First-principles data

In experiments on Ta4CaO11 (P6322), the band gap is 4.4 eV (powder). DD-r2SCANH with spin-orbit coupling gives calciotantite (Ta₄CaO₁₁) a computed band gap of 5.7 eV.

r²SCAN gives Ni7GaSi16 (Fm-3m) a computed band gap of 0.0 eV.

evGW0 predicts that (NO2)NbF6 (Cmmm) has a computed band gap of 9.5 eV.

GW (G₀W₀@r2SCAN) gives monoclinic SnTi₃O₈ (P2, monoclinic) (start: r²SCAN) a computed band gap of 4.2 eV.

DD-RSH-CAM with spin-orbit coupling predicts that monoclinic WCaN₃ (C2/m, monoclinic) has a computed band gap of 1.6 eV.

HSE gives trigonal Mg₂SrO₃ (P3̄m1, trigonal) a computed band gap of 4.8 eV.

HSE predicts that orthorhombic Zn₂BaO₃ (Immm, orthorhombic) has a computed band gap of 3.1 eV.

DD-r2SCANH with spin-orbit coupling gives Mg3Hg2Se5 (I-4m2) a computed band gap of 1.7 eV.

G0W0 with spin-orbit coupling gives monoclinic ScSb₁₅O₂₄ (Pm, monoclinic) a computed band gap of 3.9 eV.

G0W0 with spin-orbit coupling predicts that Li3SrP2 (C2/m) has a computed band gap of 1.2 eV.

Experiment gives Mo2RuSe4 (Chevrel phase, R-3) a band gap of 1.3 eV. HSE gives triclinic Mo₂RuSe₄ (P1̄, triclinic) a computed band gap of 0.9 eV.

r²SCAN gives cubic Ba₄Te₃ (I4̄3d, cubic) a computed band gap of 0.0 eV.

r2SCANh predicts that rhombohedral Zn₁₄BiLiGe₁₆O₄₈ (R3, rhombohedral) (treated as non-magnetic) has a computed band gap of 3.4 eV.

r2SCAN+U predicts that orthorhombic FeKF₃ (Cmmm, orthorhombic) has a computed band gap of 3.2 eV.

HSE gives tetragonal Ga₂MgGeN₄ (I4̄2m, tetragonal) a computed band gap of 3.5 eV.

HSE predicts that tetragonal GdLaO₂ (I4₁/amd, tetragonal) has a computed band gap of 0.0 eV.

HSE06+D3 predicts that CuInSiTe4 (I-4) has a computed band gap of 1.7 eV.

an optimally tuned hybrid with spin-orbit coupling predicts that orthorhombic BiSbS₃ (Pnma, orthorhombic) has a computed band gap of 1.4 eV.

HSE gives Pd2Sc2O7 (Fd-3m) (no spin) a computed band gap of 3.2 eV.

r²SCAN gives tetragonal CuPd₂H₂ (I4/mmm, tetragonal) a computed band gap of 0.0 eV.

HSE predicts that monoclinic Nb₃ScO₉ (P2₁/m, monoclinic) has a computed band gap of 4.9 eV.

HSE gives MgCd3Te4 (P-43m) a computed band gap of 2.0 eV.

HSE gives triclinic K₃Se₅ (P1, triclinic) a computed band gap of 1.6 eV.

G0W0 with spin-orbit coupling predicts that Ag2CdSiTe2Se2 (C2) has a computed band gap of 1.6 eV.

HSE gives AsS2 (C2) a computed band gap of 2.5 eV.

When ZnCu2GeS4 (Pmn21) is measured, the band gap is 2.04 eV (orthorhombic). HSE predicts that orthorhombic ZnCu₂GeS₄ has a computed band gap of 1.8 eV.

r2SCANh predicts that rhombohedral ordered Ba₀.₇₅Sr₀.₂₅Hf₀.₀₆₂₅Ti₀.₉₃₇₅O₃ (R3m, rhombohedral) has a computed band gap of 3.6 eV.

r2SCANh predicts that triclinic CrCd₄Ag₇Si₄S₁₆ (P1, triclinic) has a computed band gap of 1.0 eV.

HSE gives rhombohedral USrBa₂O₆ (R3̄, rhombohedral) a computed band gap of 4.2 eV.

DD-RSH-CAM with spin-orbit coupling predicts that monoclinic HfF₄ has a computed band gap of 11.3 eV.

HSE gives monoclinic ReTi₁₅S₃₂ (Cm, monoclinic) a computed band gap of 0.5 eV.

r²SCAN predicts that Ni6SiAs (P4/mmm) has a computed band gap of 0.0 eV.